1. TiPdSi2 (Pmn21): PBE (remark: doubtful: it includes the strain energy of another functional's geometry) formation energy per atom -0.50 eV per atom
2. monoclinic In$_{2}$Ge$_{2}$O$_{7}$, (110) surface, 10.5 Å film: LDA (remark: doubtful: it includes the strain energy of another functional's geometry) surface energy per unit area 1.17 J/m^2
3. NiCuAl$_{2}$ (Imm2): PET-OMat-S (machine-learned potential) G$_{Hill}$ 74.33 GPa, aggregate Young's modulus Y (VRH) 184.6 GPa, Poisson's ratio ν$_{H}$ in the Hill approximation 0.242, isotropic aggregate V$_{P}$ 6.224 km s⁻¹, shear sound speed (polycrystalline) 3.632 km s⁻¹, Debye temperature from elastic constants 510.3 K
4. ordered W$_{0.25}$Mo$_{0.75}$S$_{1.5}$Se$_{0.5}$ (P3m1): PBE+D3(BJ) theoretical largest gap near E$_{F}$ 0.425 eV, theoretical occupied-unoccupied gap 0.425 eV
5. AgCuSnSe3 (Cm): PBEsol (remark: doubtful) electronic density of states near the Fermi level (within about 0.2 eV) 0.092 states/eV per atom
6. ordered Al$_{0.375}$Ga$_{0.625}$Te$_{0.25}$Se$_{0.375}$S$_{0.375}$ (P3m1): PBE+D3(BJ) theoretical VBM–CBM gap 0.64 eV
7. Ga2TeSe (P3m1): LDA (remark: doubtful: the gap is so narrow that the bands may be inverted) electron band mass 0.08 mₑ
8. ordered Sn$_{0.5}$Si$_{0.5}$C (P$\bar{4}$m2): PBEsol Debye temperature from elastic constants 661.7 K
9. PdAgCuIn (P3m1): PBE formation energy per atom -0.01 eV per atom
10. ordered W$_{0.5}$Mo$_{0.5}$SSe (P$\bar{6}$m2), neutral tungsten-site vacancy, 24-atom cell: PBE theoretical occupied-unoccupied gap 0.000 eV
11. MnCoPd$_{2}$ (Pmmm), (110) surface, 4.4 Å film: PBE surface energy per unit area 1.44 J/m^2
12. In$_{3}$Ga$_{3}$SbAs$_{5}$ (Cm): LDA enthalpy of mixing ΔH$_{mix}$ from the R3m end members InGaSb$_{2}$ and InGaAs$_{2}$ -4.935 meV atom⁻¹
13. ordered In$_{0.25}$Ga$_{0.25}$Al$_{0.5}$Sb (Pm), neutral antimony-on-gallium antisite, 32-atom cell, from the pure elements: PET-OMat-S+D3(BJ) (machine-learned potential) E$_{f}$ 1.42 eV
14. MnSb$_{4}$ (C2/m): PET-OMat-S (machine-learned potential) (remark: without LO-TO splitting) highest phonon wavenumber at q = 0 (without LO–TO splitting) 250 1/cm
15. GeSi3 (Pmn21), under +1.5% of biaxial strain in the (001) plane: PBEsol unit cell dimension a 3.940 Å, unit-cell edge length b 7.883 Å, unit-cell parameter c 5.432 Å
16. ordered Zr$_{0.25}$Ti$_{0.75}$Si (Pm), neutral titanium-site vacancy (site 3 of 3), 32-atom cell, from the pure elements: r²SCAN E$_{f}$ 3.57 eV
17. Ni$_{3}$Sn$_{2}$Sb$_{2}$ (C2/m), (001) surface, 15.3 Å film: r²SCAN (remark: doubtful: it includes the strain energy of another functional's geometry) surface energy per unit area 0.72 J/m^2
18. CuAl$_{2}$S$_{4}$ (R3m), 2D form, 1 layer: vdW-DF-cx electronic density of states near the Fermi level (within about 0.2 eV) 0.385 states/eV per atom
19. GaAlAsP (I212121): GFN1-xTB (tight binding) average volume per atom 22.2 Å^3/atom
20. vacancy-ordered double perovskite Rb$_{2}$TeCl$_{6}$, neutral tellurium-site vacancy, 36-atom cell: PBE theoretical largest gap near E$_{F}$ 2.660 eV, theoretical occupied-unoccupied gap 0.182 eV [experimental value: undoped Rb2TeCl6 (Fm-3m): optical gap 2.38 eV (300 K, diffuse reflectance)]
21. ordered Ge$_{0.1}$Si$_{0.9}$ (I$\bar{4}$m2): SevenNet-l3i5 (machine-learned potential) formation energy per atom 0.01 eV per atom
22. Cu, (110) surface, 7.6 Å film: PBEsol average nearest-neighbor distance ⟨d$_{NN}$⟩ 2.466 Å, geometric slab thickness excluding atomic radii 6.158 Å, minimum interatomic distance 2.464 Å
23. PtNi$_{2}$Al$_{3}$ (Cmmm), (100) surface, 8.3 Å film: LDA (VWN) theoretical VBM–CBM gap 0.00 eV
24. ScAgP$_{2}$S$_{6}$ (P$\bar{3}$1c): LDA directionally averaged hole effective mass (harmonic mean) 2.063 mₑ